OsSi4Sb4 in P1, triclinic; HSE06; computed band gap: 1.54 eV
zirconium germanide (ZrGe) in Cmcm, orthorhombic, -1.5% biaxial strain parallel to (001); HSE12; computed band gap: 0.00 eV; vs experimental value: unstrained ZrGe (Pnma): band gap = 0 eV (metallic, no gap)
SnPt2S4Se2 in P3m1, trigonal, +1.5% [1-100] uniaxial strain; rVV10 (remark: doubtful: the gap is so narrow that the bands may be crossed or inverted); computed band gap: 0.13 eV
InAl3Ga2N6 in Cm, -1.5% biaxial strain in the (001) plane; HSEsol; computed band gap: 3.80 eV
beta-GaSe in P6_3/mmc, hexagonal, at a pressure of 2 GPa; HSE06+D3(BJ); computed band gap: 1.71 eV; vs experimental value: GaSe (P63/mmc) at ambient pressure: band gap = 2.0 eV
tetragonal zircon BiVO4 in I4_1/amd, tetragonal, -1.6% biaxial strain parallel to (001); HSE06; computed band gap: 3.56 eV
barium copper nickel oxide (Ba2CuNiO4) in C2/m, monoclinic; r2SCAN; computed band gap: 0.99 eV
Ba2ReH7 in Cm, +1.6% biaxial strain in the (001) plane, other dimensions held; PBEsol; computed band gap: 1.34 eV
sodium mercury chloride (Na2HgCl4) in Cmmm, orthorhombic; PBEsol; computed band gap: 2.49 eV
SrAg2GaSn in Imm2; HSE06; computed band gap: 0.00 eV
W3TiCN3 in P4mm, on the lattice of Hf3TiCN3; HSE06; computed band gap: 0.00 eV
V2CSn in P6_3/mmc, hexagonal, lattice fixed to that of V2CGe; r2SCAN; computed band gap: 0.00 eV
InOF in P2_1/c, monoclinic; TASK; computed band gap: 2.78 eV
Li2CrOCl5 in Cm, monoclinic; PBEsol; computed band gap: 1.23 eV
potassium magnesium copper sulfide (KMgCuS2) in P2/c, monoclinic, [001]–[010] shear strain: +4.5%; HSE06; computed band gap: 3.64 eV
Mg4ZnS2Se3 in Imm2, +1.5% biaxial strain in the (001) plane; HSE06; computed band gap: 3.58 eV